compound; symmetry; system; method; remark; result; experiment
HfSnP₂Cl₂; No. 6; -; PBE+D3(BJ); -; enthalpy of formation -0.76 eV atom⁻¹; -
wurtzite InAs; P63mc; -1% uniaxial strain along [1-100]; GFN1-xTB (tight binding); without LO-TO splitting; maximum zone-center phonon frequency (no LO-TO splitting) 233 cm-1; InAs (P63mc): highest zone-centre phonon = 217.2 cm⁻¹ (nanostructure, 78 K, Raman scattering)
LuFe₃Al₂; No. 189; -; DFT (PBE); -; mean atomic volume 15.2 Å3/atom; -
WMn; P4/mmm; -; DFT (PBEsol); -; net magnetization 0.00 Bohr magnetons per atom; -
TaSiC₂; No. 156; -; DFT (PBE); doubtful: it includes the strain energy of another functional's geometry; enthalpy of formation 0.07 eV atom⁻¹; -
ordered Ge₀.₂₅Si₀.₇₅; No. 115; -1.5% biaxial strain parallel to (100); B3LYP; -; theoretical minimum direct band gap 1.762 eV; -
InGaPSb; No. 160; -; DFT (PBEsol); without LO-TO splitting; maximum zone-center phonon frequency (no LO-TO splitting) 331 cm-1; -
MgZnO2; P-4m2; +2.4% biaxial strain in the (100) plane; DFT-LDA; "doubtful; without LO-TO splitting"; maximum zone-center phonon frequency (no LO-TO splitting) 526 cm-1; -
8H-zinc monosulfide; -; (10-10)-plane biaxial strain: -1.5%, cell clamped out of plane; RPBE+D3; -; CBM effective mass 0.19 m_e; unstrained ZnS (phase not stated): electron mass = 0.28 m_e (at Γ)
Sr₂HfTiO₆; No. 83; -; SevenNet-0 (machine-learned potential); -; enthalpy of formation -3.29 eV atom⁻¹; -
Ta2O5; Pmm2; -; MACE-MPA-0 (machine-learned potential); doubtful; mean atomic volume 12.8 Å3/atom; Ta2O5 (Pmmm): volume = 12.73 Å³/atom (diffraction)
copper dibromide; No. 164; -; DFT-LDA; -; net magnetization 0.32 Bohr magnetons per atom; -
CuPt-ordered Ga₀.₅Al₀.₅As; -; +2.4% biaxial strain parallel to (0001); SCAN; -; "energy difference ΔE with respect to the unstrained lattice 13.37 meV/atom; mean biaxial stress (tension positive) 3.805 GPa"; -
InBSb₂; No. 115; -; PET-OMat-S (machine-learned potential); -; "modulus of rigidity (Hill average) 22.32 GPa; Young's modulus (Voigt–Reuss–Hill average) 59.03 GPa; elastic constant C11 74.85 GPa; elastic constant C12 38.00 GPa; elastic constant C13 46.44 GPa; elastic constant C33 93.24 GPa"; -
In₂Ga₃PAs₄; No. 160; -; PET-MAD-S 1.6+D3(BJ) (machine-learned potential); -; "elastic constant C44 30.63 GPa; polycrystalline Poisson's ratio ν (Hill average) 0.269; calculated Vickers hardness (empirical relation) 5.213 GPa; polycrystalline longitudinal sound velocity 4.543 km/s; speed of sound (shear waves, polycrystal) 2.555 km/s; Debye temperature from elastic constants 292.8 K"; -
Ga3AlP3As; Cm; +1% biaxial strain in the (001) plane; PET-OMat-S+D3(BJ) (machine-learned potential); -; mean atomic volume 21.1 Å3/atom; -